First-principles data

compound; symmetry; case; theory; remark; result; experiment
NiRu; Pm-3m, No. 221; at 1.5 GPa; SevenNet-0 (machine-learned potential); -; "polycrystalline shear modulus in the Voigt-Reuss-Hill approximation 35.56 GPa; Young's modulus (Voigt–Reuss–Hill average) 102.0 GPa; elastic stiffness coefficient c11 266.4 GPa; elastic stiffness coefficient c12 252.3 GPa; elastic stiffness coefficient c44 87.68 GPa; ν (Hill average) 0.434"; -
TiPtNi; Imm2; -; PET-OMat-S (machine-learned potential); -; "polycrystalline shear modulus in the Voigt-Reuss-Hill approximation 61.05 GPa; Young's modulus (Voigt–Reuss–Hill average) 165.3 GPa; ν (Hill average) 0.354; longitudinal sound speed in the polycrystalline material 4.754 km/s; transverse acoustic velocity v_T in polycrystalline form 2.261 km/s; Debye characteristic temperature from elastic data 314.3 K"; -
wurtzite ZnSe; -; +1% biaxial strain in the (0001) plane; PET-MAD-S 1.6 (machine-learned potential); -; "strain energy E_s 1.711 meV/atom; ⟨σ_∥⟩ (tension positive) 1.193 GPa"; -
TiV2NbO8; Cmm2, No. 35; +1.5% shear strain between [001] and [100]; PBE; -; net magnetic moment μ 0.2 μ_B/atom; -
Tl3AsS3; R3m, No. 160; +2% biaxial strain in the (11-20) plane, other dimensions held; PBEsol; -; calculated band-gap energy 0.9 eV; -
GeBiSbTe4; -; nanosheet; PBE; -; "a-axis lattice constant 4.330 Å; unit cell dimension b 7.521 Å; ⟨d_NN⟩ 2.971 Å; vertical distance between the top and bottom atoms 11.01 Å"; -
cubic perovskite SrCrO3; Pm-3m, No. 221; -; PBEsol; -; Debye characteristic temperature from elastic data 662.6 K; -
CuAu-I AlInAs2; -; -; MACE-MPA-0 (machine-learned potential); -; average volume per atom 26 Å^3/atom; -
In5Al2GaSe8; C2; -; PBEsol; -; average volume per atom 25 Å^3/atom; -
K2Hg3Ge2S8; C2; +3% uniaxial strain along [100], other dimensions held; HSE06@PBE; -; calculated min. direct gap 3.078 eV; -
rock-salt HgS; Fm-3m, No. 225; -; revPBE; -; Debye characteristic temperature from elastic data 192.2 K; HgS (phase not stated): Debye temperature 152 K (calorimetric, extrapolated to 0 K)
Ba2HfZrO6; P4/mmm, No. 123; -; PBEsol; doubtful; hole eff. mass (directional harmonic avg.) 1.163 m_0; -
ThCrSe3; Cmcm; -; PBEsol; -; ΔE_f -1.1 eV/atom; -
BaCd3Te4; Pm-3m, No. 221; -; PBE; without LO-TO splitting; ω_max(Γ) 172 1/cm; -
alpha-cristobalite SiO2; -; -; TPSS; doubtful: it includes the strain energy of another functional's geometry; relative energy E_rel (reference: C2/c structure) -0.21 meV/atom; -
NaTlCrO3; Pna21, No. 33; -; PBE+U; -; "a-axis lattice constant 7.395 Å; unit cell dimension b 10.95 Å; lattice constant c 4.733 Å"; -
AlVGe2; R3m, No. 160; -; LDA; -; avg. Fermi velocity v_F 2.249 10⁵ m/s; -
TiVSi2; R-3m, No. 166; -; LAK; -; ΔE_f -0.1 eV/atom; -
L10 NiCu; P4/mmm; +0.5% uniaxial strain along [110]; MEAM (force field); -; "strain energy E_s 0.097 meV/atom; applied uniaxial stress (σ > 0 for tension) 0.548 GPa"; -
SrTiO3; Pm-3m, No. 221; on the lattice of SrZrO3; PBEsol; -; calculated band-gap energy 1.5 eV; unstrained SrTiO3 (Pm-3m): band gap 3.2 eV (powder, photoelectrochemical photocurrent spectrum)
W2MoN3; Amm2, No. 38; +1% biaxial strain in the (001) plane; WC; -; DOS near E_F (about ±0.2 eV) 0.534 states/eV per atom; -
Sn3GeO8; Immm, No. 71; -0.75% uniaxial strain along [010]; PBE; -; calculated min. direct gap 0.705 eV; -
WSe2; -; nanosheet; HSE06@PBE; -; ionisation energy 5.2 eV; -
SnGeO4; -; sheet, +1.6% uniaxial strain along a shortest lattice vector; PBE; -; electron affinity 5.7 eV; -